Relaxed structures from a DFT study of Nb on Cu's site in Cu2O (Pn-3m)

They can include metastable forms and reference structures, such as a clean host or a free molecule. Learned potentials proposed many of the starting structures, and made any amorphous part.

A periodic cell (Cu79NbO40, charge -1, atomic moments summing to 0.8 μB), relaxed in r2SCAN:
120
Lattice="4.2466 8.4931 8.4931 8.4931 -4.2466 8.4931 4.2466 8.4931 -8.4931" pbc="T T T"
Cu 6.457 10.688 -4.278
Cu 6.322 6.364 -4.215
Cu 4.337 8.556 -3.982
O 5.338 5.258 -3.098
O 5.465 9.695 -3.095
Cu 8.481 10.688 -2.167
Cu 6.476 4.228 -2.093
Cu 8.57 6.255 -2.102
Cu 6.493 8.532 -2.094
Cu 4.309 6.365 -2.042
O 3.269 3.304 -1.109
O 7.532 7.395 -1.082
O 7.452 11.806 -1.129
Cu 2.242 2.208 -0.052
Cu 10.697 6.085 -0.054
Cu 4.326 4.34 -0.012
Cu 6.455 6.381 0.02
Cu 8.502 8.522 0.005
Cu 4.288 8.559 0.029
Cu 6.398 10.741 -0.05
Cu 10.553 10.653 -0.001
Cu 8.468 12.85 0.014
Cu 8.622 4.233 0.073
O 1.145 1.106 0.93
O 5.386 1.083 0.957
O 11.561 3.069 0.994
O 5.354 9.672 1.034
O 5.395 5.332 1.11
O 9.513 9.596 1.107
O 9.498 13.806 1.223
O 9.573 5.277 1.27
Cu 2.155 -0.013 2.024
Cu 4.319 2.135 2.023
Cu 8.575 2.109 1.964
Cu 2.143 4.224 2.037
Cu 12.733 6.377 1.974
Cu 6.469 4.228 2.131
Cu 4.316 6.41 2.143
Cu 10.557 8.47 2.125
Cu 6.37 8.576 2.109
Cu 8.431 10.706 2.114
Cu 8.46 6.372 2.215
Cu 10.61 12.709 2.169
Cu 10.549 4.255 2.524
Cu 8.537 14.816 2.507
O 7.539 3.108 3.138
O 3.253 3.192 3.08
O 11.606 7.308 3.103
O 7.364 11.829 3.125
O 3.129 -1.066 3.187
O 7.348 7.462 3.203
O 11.693 11.617 3.175
O 11.717 3.206 3.604
Cu 12.684 8.395 4.116
Cu 8.357 -0.059 4.235
Cu 4.225 -0.002 4.213
Cu 6.397 2.11 4.176
Cu 4.243 4.298 4.179
Cu 10.606 10.578 4.229
Cu 6.353 10.737 4.205
Cu 8.518 4.202 4.271
Cu 10.567 6.295 4.258
Cu 6.265 6.422 4.277
Cu 8.441 8.501 4.25
Cu 12.786 12.636 4.254
Cu 8.465 12.8 4.259
Cu 10.551 2.1 4.456
O 13.759 9.504 5.099
O 5.265 1.116 5.24
O 9.389 0.987 5.337
O 5.169 5.389 5.323
O 9.531 9.541 5.299
O 5.348 9.688 5.329
O 9.491 5.307 5.407
O 13.85 13.617 5.367
Cu 10.584 0.018 6.345
Cu 6.262 4.323 6.349
Cu 6.331 8.5 6.345
Cu 14.866 8.602 6.282
Cu 12.86 10.605 6.286
Cu 8.543 10.68 6.348
Cu 8.368 -2.12 6.383
Cu 6.298 0.077 6.36
Cu 8.377 2.121 6.383
Cu 8.424 6.375 6.45
Cu 12.748 6.414 6.393
Cu 10.573 8.467 6.365
Cu 10.607 4.282 6.46
Cu 4.21 6.658 6.469
Cu 15.181 12.779 6.547
O 7.311 -0.997 7.444
O 7.334 3.251 7.405
O 11.606 7.4 7.445
O 11.864 11.689 7.404
O 11.734 3.226 7.474
O 7.351 7.453 7.486
Cu 14.927 10.624 7.888
Cu 8.412 0.076 8.438
Cu 12.728 8.514 8.395
Cu 10.751 10.633 8.43
Cu 10.654 2.149 8.497
Cu 8.424 4.248 8.502
Cu 10.55 6.338 8.521
Cu 6.196 6.41 8.537
Cu 8.499 8.514 8.46
Nb 16.858 12.563 8.453
O 13.862 9.635 9.281
O 9.564 1.053 9.489
O 9.506 5.263 9.595
Cu 14.833 8.585 10.444
Cu 8.497 2.088 10.573
Cu 10.626 4.237 10.642
Cu 12.712 6.406 10.599
Cu 10.592 8.473 10.572
Cu 8.445 6.327 10.658
O 11.755 3.236 11.7
O 11.554 7.353 11.673
Cu 10.629 2.103 12.615
Cu 10.554 6.254 12.769
Cu 12.752 4.288 12.857

A periodic cell (Cu35NbO18, charge +3, net moment 1 μB), relaxed in HSE06 with forces of up to 0.12 eV/Å left:
54
Lattice="0 -4.2466 -8.4931 -8.4931 0 4.2466 -4.2466 8.4931 0" pbc="T T T"
O -3.243 1.195 -7.527
Cu -2.212 0.098 -6.451
Cu -4.271 2.281 -6.477
Cu -6.356 4.294 -6.451
Cu -4.271 -2.127 -6.419
Cu -6.403 0 -6.332
O -1.17 -1.024 -5.423
O -5.264 3.32 -5.364
O -5.318 -1.082 -5.331
O -9.535 3.328 -5.253
Cu -2.132 -2.063 -4.252
Cu -4.275 0.006 -4.274
Cu -6.321 2.218 -4.312
Cu -10.673 2.296 -4.276
Cu -6.306 -2.118 -4.176
Cu -8.459 0.012 -4.25
Cu -2.118 2.097 -4.23
Cu -8.429 4.338 -4.167
Cu -4.195 4.291 -4.214
O -7.392 1.135 -3.268
O -3.226 1.071 -3.198
O -7.391 -3.226 -3.116
O -7.34 5.371 -3.103
Cu -2.22 -0.067 -2.164
Cu -6.416 0.012 -2.193
Cu -8.495 -2.097 -2.108
Cu -8.436 2.126 -2.131
Cu -4.277 2.12 -2.122
Cu -6.325 4.249 -2.058
Cu -4.257 6.338 -2.095
Cu -8.502 6.367 -2.095
Cu -10.526 4.249 -2.004
O -5.423 -1.103 -1.117
O -9.484 3.119 -0.996
O -5.312 3.138 -1.004
O -5.371 7.407 -1.036
Cu -8.596 -0.014 -0.068
Cu -4.353 -0.042 -0.061
Cu -6.417 2.066 0.011
Cu -2.161 2.073 0.016
Cu -4.26 4.257 -0.009
Cu -10.651 6.332 0.012
Cu -6.46 6.315 0.026
Cu -8.491 4.197 0.098
O -3.259 1.015 0.994
O -7.513 0.989 1.06
O -11.621 5.282 1.156
O -7.503 5.313 1.16
Cu -8.493 2.109 2.094
Cu -6.411 0.024 2.16
Cu -10.567 4.18 2.194
Cu -8.525 6.429 2.202
O -9.505 3.077 3.26
Nb -8.569 0.301 4.035

A periodic cell (Cu35NbO18, charge +2, net moment 2 μB), relaxed in HSE06:
54
Lattice="0 -4.2466 -8.4931 -8.4931 0 4.2466 -4.2466 8.4931 0" pbc="T T T"
Nb -4.255 4.243 -8.477
O -3.215 1.107 -7.478
Cu -4.212 -2.132 -6.427
Cu -2.162 0.046 -6.401
Cu -4.248 2.188 -6.423
Cu -6.323 4.243 -6.43
O -5.255 -1.048 -5.375
O -1.113 -1.041 -5.352
O -9.558 3.243 -5.261
O -5.272 3.239 -5.331
Cu -6.286 -2.073 -4.256
Cu -2.122 -2.099 -4.251
Cu -4.242 0.029 -4.284
Cu -6.338 2.163 -4.274
Cu -8.467 0.01 -4.243
Cu -10.659 2.203 -4.242
Cu -8.461 4.285 -4.208
Cu -4.201 4.257 -4.228
O -7.401 1.092 -3.222
O -3.223 1.105 -3.198
O -7.38 5.33 -3.155
O -7.337 -3.125 -3.139
Cu -6.376 0.007 -2.158
Cu -2.189 -0.01 -2.176
Cu -4.251 6.317 -2.159
Cu -8.465 -2.075 -2.101
Cu -4.238 -2.122 -2.128
Cu -8.453 2.109 -2.12
Cu -4.284 2.138 -2.12
Cu -6.356 4.239 -2.09
Cu -10.538 4.256 -2.078
O -5.346 -1.084 -1.101
O -5.378 7.373 -1.127
O -9.512 3.145 -1.043
O -5.338 3.155 -1.019
Cu -8.529 -0.016 -0.026
Cu -4.272 -0.038 -0.042
Cu -2.079 2.043 0
Cu -10.614 2.125 0.002
Cu -6.403 2.084 0.031
Cu -8.489 4.23 0.034
Cu -4.268 4.237 -0.002
Cu -10.603 6.342 -0.008
Cu -6.435 6.332 -0.004
O -3.183 1.005 1.018
O -7.469 1.005 1.085
O -11.609 5.278 1.092
O -7.477 5.318 1.116
Cu -6.369 4.256 2.118
Cu -6.419 0.002 2.187
Cu -8.49 2.054 2.181
Cu -10.566 4.197 2.152
Cu -8.525 6.388 2.177
O -9.519 3.137 3.237

A periodic cell (Cu35NbO18, charge +1, net moment 3 μB), relaxed in HSE06:
54
Lattice="0 -4.2466 -8.4931 -8.4931 0 4.2466 -4.2466 8.4931 0" pbc="T T T"
Nb -4.248 4.234 -8.478
O -3.187 1.079 -7.441
Cu -4.233 -2.133 -6.412
Cu -2.147 0.011 -6.378
Cu -4.245 2.162 -6.385
Cu -6.338 4.23 -6.401
O -5.261 -1.037 -5.368
O -1.102 -1.06 -5.32
O -9.529 3.227 -5.282
O -5.292 3.208 -5.279
Cu -6.313 -2.093 -4.302
Cu -8.499 0.003 -4.257
Cu -4.244 0.031 -4.278
Cu -2.126 -2.117 -4.236
Cu -6.364 2.141 -4.239
Cu -2.125 2.129 -4.243
Cu -10.632 2.178 -4.24
Cu -8.448 4.266 -4.222
Cu -4.213 4.252 -4.221
O -7.438 1.067 -3.211
O -3.225 1.107 -3.198
O -7.336 -3.115 -3.14
O -7.392 5.317 -3.149
Cu -6.386 0.006 -2.157
Cu -2.175 0.029 -2.154
Cu -8.512 -2.107 -2.118
Cu -4.238 -2.119 -2.131
Cu -8.476 2.105 -2.118
Cu -4.271 2.146 -2.117
Cu -10.56 4.224 -2.105
Cu -6.352 4.243 -2.09
Cu -4.205 6.353 -2.146
O -5.334 -1.068 -1.111
O -5.38 7.372 -1.139
O -9.52 3.151 -1.042
O -5.312 3.182 -1.024
Cu -8.514 -0.012 -0.026
Cu -4.282 -0.022 -0.03
Cu -6.383 2.104 0.005
Cu -2.102 2.06 0.001
Cu -8.489 4.232 0.024
Cu -4.24 4.242 0.015
Cu -10.594 6.358 -0.025
Cu -6.403 6.359 0.038
O -7.448 1.03 1.045
O -3.208 1.011 1.041
O -11.613 5.299 1.062
O -7.466 5.308 1.101
Cu -8.492 2.081 2.143
Cu -10.579 4.229 2.131
Cu -6.367 4.258 2.115
Cu -6.393 0.007 2.156
Cu -8.499 6.385 2.159
O -9.548 3.159 3.202

A periodic cell (Cu35NbO18, net moment 2 μB), relaxed in HSE06 with forces of up to 0.22 eV/Å left:
54
Lattice="0 -4.2466 -8.4931 -8.4931 0 4.2466 -4.2466 8.4931 0" pbc="T T T"
O -3.136 1.049 -7.349
Cu -4.253 -2.052 -6.425
Cu -2.047 -0.053 -6.382
Cu -4.13 2.086 -6.092
Cu -6.389 4.285 -6.15
O -5.309 -0.888 -5.454
O -0.952 -1.121 -5.364
O -9.577 3.119 -5.402
O -5.239 3.253 -5.059
Cu -6.305 -2.019 -4.409
Cu -2.085 -2.135 -4.307
Cu -8.534 -0.035 -4.329
Cu -4.235 0.068 -4.282
Cu -10.657 2.107 -4.274
Cu -8.524 4.209 -4.348
Cu -6.374 2.143 -4.168
Cu -2.149 2.094 -4.236
Cu -4.166 4.358 -4.094
O -7.35 -3.171 -3.404
O -7.471 5.294 -3.298
O -7.491 1.021 -3.237
O -3.149 1.012 -3.122
Cu -8.409 -2.142 -2.257
Cu -4.239 -2.113 -2.219
Cu -1.894 -0.124 -2.201
Cu -6.373 -0.003 -2.194
Cu -8.54 2.09 -2.165
Cu -10.597 4.239 -2.248
Cu -6.354 4.316 -2.191
Cu -4.447 6.642 -2.245
Cu -4.194 2.146 -2.116
O -5.279 -1.043 -1.144
O -9.618 3.152 -1.113
O -5.253 3.289 -1.119
Cu -6.44 6.408 -0.618
Nb -4.379 8.352 -0.192
Cu -8.441 0.012 -0.05
Cu -6.306 2.2 -0.07
Cu -8.539 4.253 -0.112
Cu -4.197 -0.025 -0.038
Cu -2.114 1.986 -0.019
Cu -4.204 4.31 0.006
Cu -10.588 6.428 -0.026
O -7.444 5.389 0.809
O -5.286 7.236 0.798
O -7.369 1.125 0.986
O -3.205 1.011 1.13
O -11.633 5.486 1.157
Cu -6.401 4.377 1.939
Cu -6.359 -0.023 2.026
Cu -8.516 2.126 2.022
Cu -8.489 6.359 1.974
Cu -10.627 4.292 2.139
O -9.601 3.113 3.131

A periodic cell (Cu35NbO18, charge -1, net moment 1 μB), relaxed in HSE06 with forces of up to 0.34 eV/Å left:
54
Lattice="0 -4.2466 -8.4931 -8.4931 0 4.2466 -4.2466 8.4931 0" pbc="T T T"
O -3.16 1.04 -7.352
Cu -4.297 -2.026 -6.408
Cu -2.073 -0.045 -6.364
Cu -4.145 2.089 -6.111
Cu -6.378 4.312 -6.082
O -5.407 -0.884 -5.489
O -9.542 3.119 -5.41
O -0.957 -1.093 -5.343
O -5.245 3.2 -5.007
Cu -6.359 -2.018 -4.417
Cu -2.061 -2.134 -4.281
Cu -8.583 -0.005 -4.337
Cu -4.282 0.029 -4.338
Cu -2.154 2.029 -4.258
Cu -10.728 2.132 -4.319
Cu -8.498 4.196 -4.339
Cu -6.397 2.103 -4.137
Cu -4.157 4.355 -4.145
O -7.361 -3.165 -3.381
O -7.426 5.257 -3.28
O -3.162 0.923 -3.19
O -7.517 0.985 -3.215
Cu -8.437 -2.13 -2.25
Cu -10.608 4.209 -2.269
Cu -4.175 -2.106 -2.231
Cu -6.351 -0.008 -2.198
Cu -8.566 2.058 -2.152
Cu -6.302 4.261 -2.191
Cu -4.164 2.062 -2.147
Cu -1.859 0.039 -2.032
Cu -4.205 6.618 -2.047
O -5.182 -0.984 -1.179
O -9.649 3.12 -1.125
O -5.213 3.203 -1.136
Cu -6.327 6.363 -0.655
Cu -8.563 4.23 -0.152
Cu -6.297 2.17 -0.062
Cu -10.52 6.487 -0.109
Nb -4.405 8.312 -0.102
Cu -8.454 0.011 0.016
Cu -4.116 0.021 -0.028
Cu -2.092 1.97 -0.032
Cu -4.224 4.324 -0.037
O -7.476 5.391 0.73
O -5.446 7.3 0.895
O -7.379 1.147 1.023
O -11.594 5.519 1.003
O -3.194 1.068 1.204
Cu -6.46 4.378 1.873
Cu -8.478 6.376 1.925
Cu -6.363 -0.011 2.05
Cu -8.566 2.135 2.047
Cu -10.639 4.358 2.062
O -9.662 3.201 3.102

A periodic cell (Cu35NbO18, charge -2), relaxed in HSE06 with forces of up to 0.25 eV/Å left:
54
Lattice="0 -4.2466 -8.4931 -8.4931 0 4.2466 -4.2466 8.4931 0" pbc="T T T"
O -3.089 1.005 -7.319
Cu -4.333 2.488 -6.757
Cu -6.15 4.122 -6.391
Cu -4.226 -2.111 -6.222
Cu -2.116 -0.054 -6.196
O -9.241 3.001 -5.376
O -5.378 -1.125 -5.163
O -1.058 -1.083 -5.072
O -5.39 2.904 -5.013
Cu -8.706 -0.026 -4.368
Cu -10.445 2.012 -4.233
Cu -2.185 2.068 -4.199
Cu -8.475 4.147 -4.184
Cu -4.417 4.184 -4.166
Cu -2.178 -2.131 -4.054
Cu -4.293 -0.069 -4.119
Cu -6.102 -2.572 -4.015
Cu -6.502 1.896 -4.016
O -8.099 -2.352 -3.937
O -7.664 0.841 -3.059
O -3.154 0.942 -3.08
O -7.583 5.304 -3.071
Cu -10.819 3.998 -2.427
Cu -8.694 -1.995 -2.207
Cu -4.232 2.089 -2.104
Cu -6.468 -0.06 -1.981
Cu -8.647 2.054 -2.05
Cu -6.406 4.32 -2.044
Cu -8.615 6.375 -1.984
Cu -4.799 6.442 -2.008
Cu -2.173 -0.147 -1.786
O -5.237 3.267 -1.078
O -9.685 3.204 -1.035
O -5.319 -0.998 -0.876
Cu -2.249 2.179 -0.1
Cu -8.494 4.204 -0.05
Cu -6.289 2.209 -0.008
Cu -8.453 0.067 0.14
Cu -4.193 4.302 0.053
Cu -10.775 6.447 0.054
Cu -6.21 6.692 0.071
Cu -4.119 0.022 0.151
O -7.243 5.182 0.878
O -12.004 5.479 1.016
O -7.301 1.17 1.097
O -3.069 1.146 1.221
Cu -8.592 2.215 1.941
Cu -10.888 4.386 1.974
Cu -8.225 6.224 2.019
Cu -5.965 0.092 2.062
Cu -6.331 4.157 2.126
O -9.799 3.26 2.924
O -11.816 7.599 2.911
Nb -8.457 0.073 4.121

A periodic cell (Cu35NbO18, charge +4), relaxed in HSE06 with forces of up to 0.18 eV/Å left:
54
Lattice="0 -4.2466 -8.4931 -8.4931 0 4.2466 -4.2466 8.4931 0" pbc="T T T"
O -3.184 1.092 -7.431
Cu -4.375 -2.168 -6.369
Cu -2.169 -0.046 -6.415
Cu -4.224 2.166 -6.354
Cu -6.35 4.291 -6.422
O -1.139 -1.136 -5.357
O -5.42 -1.04 -5.357
O -9.568 3.252 -5.253
O -5.226 3.334 -5.342
Cu -4.331 0.028 -4.312
Cu -6.325 2.22 -4.327
Cu -6.273 -2.163 -4.177
Cu -2.157 -2.108 -4.184
Cu -8.448 -0.11 -4.247
Cu -10.581 2.13 -4.22
Cu -8.493 4.283 -4.154
Cu -4.168 4.284 -4.146
O -7.421 1.114 -3.313
O -7.445 -3.286 -3.195
O -3.235 1.058 -3.236
O -7.43 5.347 -3.085
Cu -2.211 -0.062 -2.202
Cu -6.467 -0.012 -2.21
Cu -4.335 -2.132 -2.095
Cu -8.437 2.115 -2.141
Cu -4.228 2.148 -2.147
Cu -10.576 4.17 -2.06
Cu -6.312 4.304 -2.066
Cu -8.452 -2.242 -1.987
Cu -4.168 6.446 -1.974
O -5.524 -1.152 -1.106
O -5.249 3.199 -1.052
O -9.464 3.139 -0.989
O -5.182 7.752 -0.977
Cu -8.529 -0.076 -0.087
Cu -6.32 2.053 -0.082
Cu -4.417 -0.125 -0.046
Cu -10.58 2.11 0.035
Cu -4.195 4.255 -0.005
Cu -6.289 6.522 0.007
Cu -2.511 2.189 0.075
Cu -8.47 4.268 0.057
Cu -10.712 6.267 0.066
O -7.399 0.958 0.952
O -7.434 5.44 1.02
O -3.382 0.917 1.086
O -11.611 5.231 1.302
Cu -8.382 2.302 1.752
Cu -6.455 4.304 2.082
Cu -6.42 0.02 2.179
Cu -8.52 6.417 2.161
Cu -10.498 4.024 2.252
O -9.398 2.704 3.369
Nb -8.758 0.903 3.934

A periodic cell (Cu35NbO18), relaxed in HSE06 with forces of up to 0.21 eV/Å left:
54
Lattice="0 -4.2466 -8.4931 -8.4931 0 4.2466 -4.2466 8.4931 0" pbc="T T T"
O -2.91 0.949 -7.283
Cu -4.273 -2.07 -6.377
Cu -6.365 4.294 -6.375
Cu -1.879 -0.145 -6.28
Cu -4.013 2.041 -6.148
O -5.333 -0.963 -5.35
O -9.649 3.218 -5.358
O -5.226 3.278 -5.333
O -0.848 -1.221 -5.231
Cu -6.414 -2.11 -4.389
Cu -8.48 0.007 -4.322
Cu -4.239 0.067 -4.272
Cu -6.321 2.213 -4.319
Cu -8.563 4.276 -4.305
Cu -2.061 -2.134 -4.183
Cu -10.534 2.074 -4.216
Cu -4.196 4.314 -4.218
O -7.506 -3.292 -3.455
O -7.427 1.142 -3.308
O -3.145 1.074 -3.191
O -7.501 5.323 -3.226
Cu -10.652 4.229 -2.277
Cu -4.263 6.804 -2.309
Cu -8.424 -2.231 -2.23
Cu -4.334 -2.098 -2.188
Cu -6.425 0.045 -2.231
Cu -8.472 2.174 -2.192
Cu -4.174 2.208 -2.166
Cu -6.327 4.38 -2.146
Cu -2.086 -0.07 -2.028
O -5.423 -1.04 -1.145
O -9.58 3.219 -1.15
O -5.156 3.38 -1.127
Cu -6.782 6.556 -0.413
Nb -4.545 8.187 -0.193
Cu -4.266 -0.019 -0.096
Cu -8.388 0.071 -0.056
Cu -6.247 2.309 -0.109
Cu -8.553 4.282 -0.056
Cu -2.147 2.024 -0.025
Cu -10.596 2.143 -0.031
Cu -10.672 6.388 -0.012
Cu -4.035 4.258 0.062
O -4.974 6.613 0.435
O -7.345 1.257 0.913
O -7.519 5.356 0.997
O -3.258 1.04 1.077
O -11.689 5.374 1.137
Cu -6.451 0.05 2.033
Cu -8.489 2.174 2.022
Cu -6.422 4.329 2.064
Cu -8.584 6.39 2.073
Cu -10.624 4.257 2.161
O -9.562 3.112 3.187

A periodic cell (Cu35NbO18, net moment 2 μB), relaxed in HSE06 with forces of up to 0.25 eV/Å left:
54
Lattice="0 -4.2466 -8.4931 -8.4931 0 4.2466 -4.2466 8.4931 0" pbc="T T T"
O -3.181 1.065 -7.373
Cu -4.228 -2.058 -6.412
Cu -2.08 -0.028 -6.399
Cu -4.168 2.069 -6.102
Cu -6.397 4.268 -6.105
O -0.978 -1.092 -5.376
O -5.283 -0.9 -5.436
O -9.567 3.107 -5.408
O -5.261 3.193 -5.031
Cu -6.304 -2.012 -4.402
Cu -8.518 4.204 -4.354
Cu -2.082 -2.141 -4.32
Cu -8.561 -0.025 -4.318
Cu -4.201 0.061 -4.272
Cu -10.695 2.126 -4.294
Cu -2.148 2.114 -4.248
Cu -6.408 2.106 -4.133
Cu -4.173 4.329 -4.12
O -7.374 -3.141 -3.41
O -7.457 5.281 -3.299
O -7.53 1.003 -3.19
O -3.11 1.008 -3.12
Cu -8.428 -2.112 -2.263
Cu -10.614 4.272 -2.263
Cu -4.207 -2.108 -2.217
Cu -1.89 -0.188 -2.236
Cu -6.37 0.001 -2.169
Cu -6.346 4.3 -2.189
Cu -4.427 6.576 -2.225
Cu -8.572 2.105 -2.146
Cu -4.178 2.123 -2.116
O -5.233 -1.019 -1.145
O -9.635 3.2 -1.117
O -5.261 3.249 -1.124
Cu -6.38 6.364 -0.614
Nb -0.112 -0.12 -0.218
Cu -6.314 2.174 -0.057
Cu -8.528 4.271 -0.108
Cu -10.559 6.443 -0.058
Cu -8.463 0.009 -0.031
Cu -4.165 -0.01 -0.02
Cu -2.11 2.014 -0.018
Cu -4.238 4.313 -0.016
O -7.408 5.375 0.822
O -5.319 7.344 0.819
O -7.384 1.114 1.011
O -3.166 1.02 1.146
O -11.627 5.484 1.087
Cu -6.344 -0.032 2.021
Cu -8.534 2.141 2.02
Cu -6.377 4.361 1.956
Cu -8.467 6.35 1.974
Cu -10.632 4.305 2.095
O -9.62 3.143 3.116

A periodic cell (Cu35NbO18, charge +3, net moment 1 μB), relaxed in DD-RSH-CAM:
54
Lattice="0 -4.2466 -8.4931 -8.4931 0 4.2466 -4.2466 8.4931 0" pbc="T T T"
O -3.19 1.112 -7.477
Cu -4.254 2.212 -6.46
Cu -4.273 -2.079 -6.398
Cu -2.134 0.038 -6.421
Cu -6.373 4.323 -6.431
Cu -6.425 0.014 -6.322
O -5.309 3.247 -5.369
O -5.308 -1.018 -5.336
O -1.127 -1.024 -5.325
O -9.566 3.277 -5.285
Cu -4.273 0.046 -4.257
Cu -10.632 2.198 -4.26
Cu -6.36 2.185 -4.282
Cu -6.334 -2.083 -4.232
Cu -2.131 -2.096 -4.238
Cu -8.493 0.037 -4.242
Cu -2.115 2.119 -4.216
Cu -8.446 4.294 -4.222
Cu -4.254 4.26 -4.244
O -7.411 1.107 -3.224
O -3.209 1.088 -3.178
O -7.378 -3.149 -3.119
O -7.393 5.345 -3.138
Cu -6.394 0.009 -2.163
Cu -2.156 0 -2.162
Cu -4.265 6.321 -2.156
Cu -8.49 -2.092 -2.06
Cu -8.458 2.124 -2.126
Cu -4.262 2.149 -2.134
Cu -6.339 4.25 -2.113
Cu -8.509 6.365 -2.122
Cu -10.56 4.246 -2.045
O -5.371 -1.092 -1.107
O -5.29 3.188 -1.05
O -5.391 7.372 -1.102
O -9.503 3.132 -1.013
Cu -8.505 0 -0.042
Cu -4.341 -0.019 -0.028
Nb -0.058 0.071 -0.008
Cu -6.376 2.113 -0.026
Cu -2.164 2.087 -0.014
Cu -4.202 4.231 -0.028
Cu -10.636 6.342 -0.021
Cu -6.44 6.33 0.034
Cu -8.529 4.179 0.108
O -7.47 1.077 1.048
O -3.278 1.073 1.023
O -11.646 5.276 1.063
O -7.505 5.289 1.134
Cu -8.506 2.133 2.129
Cu -6.473 0.06 2.213
Cu -10.609 4.235 2.15
Cu -8.536 6.41 2.168
O -9.557 3.165 3.233

A periodic cell (Cu35NbO18, charge +2, net moment 2 μB), relaxed in DD-RSH-CAM with forces of up to 0.14 eV/Å left:
54
Lattice="0 -4.2466 -8.4931 -8.4931 0 4.2466 -4.2466 8.4931 0" pbc="T T T"
O -3.201 1.073 -7.458
Cu -4.243 -2.135 -6.407
Cu -2.157 0.019 -6.38
Cu -4.249 2.173 -6.41
Cu -6.32 4.232 -6.437
O -5.275 -1.053 -5.347
O -1.105 -1.051 -5.318
O -9.534 3.214 -5.289
O -5.288 3.218 -5.3
Cu -6.305 -2.094 -4.254
Cu -8.469 0.012 -4.253
Cu -4.245 0.034 -4.279
Cu -6.342 2.137 -4.252
Cu -2.141 -2.088 -4.236
Cu -10.656 2.199 -4.233
Cu -4.203 4.244 -4.233
Cu -8.482 4.273 -4.217
O -7.412 1.074 -3.199
O -3.213 1.095 -3.188
O -7.34 -3.12 -3.12
O -7.411 5.333 -3.148
Cu -6.36 -0.004 -2.169
Cu -2.18 0.004 -2.152
Cu -8.507 -2.092 -2.108
Cu -4.241 -2.122 -2.126
Cu -8.472 2.106 -2.13
Cu -4.264 2.14 -2.113
Cu -10.548 4.243 -2.098
Cu -6.373 4.25 -2.079
Cu -4.218 6.338 -2.145
O -5.318 -1.085 -1.104
O -9.521 3.152 -1.055
O -5.386 7.366 -1.133
O -5.324 3.174 -1.045
Cu -8.53 0 -0.018
Cu -4.249 -0.025 -0.032
Cu -2.077 2.048 -0.013
Cu -10.615 2.125 0.002
Cu -6.395 2.11 0.006
Cu -8.489 4.219 0.031
Cu -4.264 4.235 0.007
Cu -10.586 6.332 -0.018
Cu -6.425 6.343 0
O -3.202 1.035 1.042
O -7.45 1.027 1.053
O -11.623 5.294 1.064
O -7.46 5.31 1.094
Cu -10.575 4.226 2.131
Cu -6.367 4.253 2.12
Cu -6.412 0.014 2.185
Cu -8.487 2.075 2.162
Cu -8.492 6.388 2.157
O -9.532 3.174 3.213
Nb -8.487 0.002 4.241

A periodic cell (Cu35NbO18, charge +1, net moment 3 μB), relaxed in DD-RSH-CAM:
54
Lattice="0 -4.2466 -8.4931 -8.4931 0 4.2466 -4.2466 8.4931 0" pbc="T T T"
O -3.18 1.079 -7.442
Cu -4.236 -2.132 -6.41
Cu -2.144 0.018 -6.362
Cu -4.244 2.175 -6.407
Cu -6.318 4.227 -6.429
O -5.26 -1.036 -5.368
O -1.097 -1.053 -5.305
O -9.537 3.217 -5.29
O -5.301 3.201 -5.292
Cu -6.322 -2.097 -4.298
Cu -8.494 0.002 -4.258
Cu -4.247 0.03 -4.275
Cu -2.13 -2.109 -4.228
Cu -6.36 2.124 -4.244
Cu -2.124 2.128 -4.242
Cu -10.657 2.207 -4.232
Cu -4.214 4.242 -4.236
Cu -8.454 4.263 -4.226
O -7.441 1.066 -3.202
O -3.227 1.107 -3.2
O -7.352 -3.118 -3.132
O -7.4 5.318 -3.149
Cu -6.375 -0.001 -2.164
Cu -4.204 6.349 -2.151
Cu -8.516 -2.101 -2.109
Cu -4.239 -2.12 -2.13
Cu -2.168 0.03 -2.149
Cu -8.479 2.103 -2.12
Cu -4.264 2.147 -2.118
Cu -10.564 4.22 -2.104
Cu -6.361 4.249 -2.083
O -5.326 -1.071 -1.109
O -5.369 7.369 -1.134
O -9.515 3.146 -1.039
O -5.305 3.182 -1.036
Cu -8.515 0 -0.012
Cu -4.275 -0.02 -0.025
Cu -2.078 2.035 -0.009
Cu -6.382 2.122 0.006
Cu -8.488 4.228 0.024
Cu -4.244 4.243 0.016
Cu -10.591 6.351 -0.03
Cu -6.402 6.353 0.039
O -3.199 1.023 1.048
O -11.624 5.295 1.049
O -7.437 1.04 1.052
O -7.472 5.298 1.109
Cu -10.585 4.224 2.115
Cu -6.367 4.254 2.117
Cu -6.41 0.012 2.178
Cu -8.491 2.073 2.16
Cu -8.498 6.383 2.159
O -9.555 3.163 3.201
Nb -8.487 0.003 4.239
